First-principles data

AuSrSe₂ (C2/m, No. 12) by MACE-MPA-0 (machine-learned potential) => bulk elastic modulus 37 GPa
MoTa₂Se₄Te₂ (P3m1, No. 156), biaxially strained by +4.5% in the (0001) plane, cell otherwise fixed by r²SCAN+rVV10 => mean density of states in a window of roughly ±0.2 eV centred on EF 0.708 states/eV per atom, strain energy per atom 54.29 meV per atom, mean in-plane normal stress in the tension-positive convention 7.262 GPa
Ni₂Rh₅Fe (I4/mmm, No. 139) by DFT-r2SCAN => cell volume per atom 13 Å^3/atom
Ge₃As₂Sb (C2/m, No. 12), (001) plane strained biaxially by +3% by optPBE-vdW => strain energy per atom 11.00 meV per atom, mean in-plane normal stress in the tension-positive convention 2.092 GPa
Al₃Ni₂Ru (P3̄m1, No. 164), biaxially strained by +1.5% in the (112̄0) plane, cell otherwise fixed by DFT-r2SCAN => mean density of states in a window of roughly ±0.2 eV centred on EF 0.504 states/eV per atom, strain energy per atom 7.424 meV per atom, mean in-plane normal stress in the tension-positive convention 6.157 GPa
SnPd₅Mg (P4/mmm, No. 123) by rVV10 => computed VBM–CBM gap 0.0 eV
Ag₃Ir₄W (I4/mmm, No. 139) by DFT-r2SCAN => heat of formation 0.3 eV atom⁻¹
CdMg7S6Se2 (P3m1), +3% biaxial strain in the (0001) plane by DFT-HSE06 => effective mass of electrons 0.27 m_e
Sn₆NiCo (R3̄, No. 148) by SevenNet-0 (machine-learned potential) => heat of formation -0.1 eV atom⁻¹
neptunium triiodide, nanosheet by HISS => magnetization M 1.0 Bohr magnetons per atom
NiTa₇ (I4/mmm, No. 139) by vdW-DF3-opt1 => mean density of states in a window of roughly ±0.2 eV centred on EF 0.748 states/eV per atom
C₅FeSe₅ (C2/c, No. 15) by rVV10 => effective mass of electrons 2.81 m_e
Cu2CdGeS4 (Ama2) by MACE-MPA-0 (machine-learned potential) => cell volume per atom 21 Å^3/atom [lab value: Cu2CdGeS4 (Pmn21): volume = 19.85 Å³/atom (diffraction)]
SnTa₈ (I4/mmm, No. 139) by HISS => computed VBM–CBM gap 0.0 eV
ordered Cs₁.₅Rb₁.₅Bi (P3m1, No. 156), (0001) plane strained biaxially by -0.8% by DFT-r2SCAN => strain energy per atom 0.595 meV per atom, mean in-plane normal stress in the tension-positive convention -0.198 GPa
Heusler AlCo₂Nb, -1% axial strain in the [001] direction by DFT-r2SCAN => cell volume per atom 13 Å^3/atom